r²SCAN run on Na2Er2B2SeO10 [P21/c] finished: volume = 11.3 Å³/atom
PBE0 run on Ba3Ga4O9 [P-1] finished: volume = 16.8 Å³/atom
r²SCAN run on Th4Rh12Ga [Im-3m] finished: volume = 17.4 Å³/atom
r²SCAN run on ErWC2 [Pnma] finished: volume = 12.7 Å³/atom
r2SCAN+rVV10 run on Sc3CoC4 [Immm] finished: volume = 11.0 Å³/atom; vs experimental value: volume = 11.11 Å³/atom (293 K, diffraction)
r²SCAN run on SnPN3 [P21] finished: volume = 13.6 Å³/atom
r²SCAN run on TlIn3 [P4/mmm] finished: volume = 27.4 Å³/atom
vdW-DF3-opt2 run on Bi2SnSe4 [R-3m] finished: volume = 28.3 Å³/atom
r²SCAN run on MnPdGe [P-62m] finished: volume = 15.4 Å³/atom; vs experimental value: volume = 15.17 Å³/atom (diffraction)
r²SCAN run on Ba4In2N [I41/amd] finished: volume = 34.7 Å³/atom
r²SCAN run on BaCd2O3 [Immm] finished: volume = 16.0 Å³/atom
r2SCAN+U run on AlCrCl6 [C2] finished: volume = 23.6 Å³/atom
r2SCAN+rVV10 run on Ag6OsCl12 [R-3] finished: volume = 22.8 Å³/atom
r²SCAN run on LaMg2Bi2 [P-3m1] finished: volume = 30.9 Å³/atom
r²SCAN run on Y2Ga3 [Cmcm] finished: volume = 22.1 Å³/atom
r2SCAN+rVV10 run on Pd6HgTe2 [I-4m2] finished: volume = 19.5 Å³/atom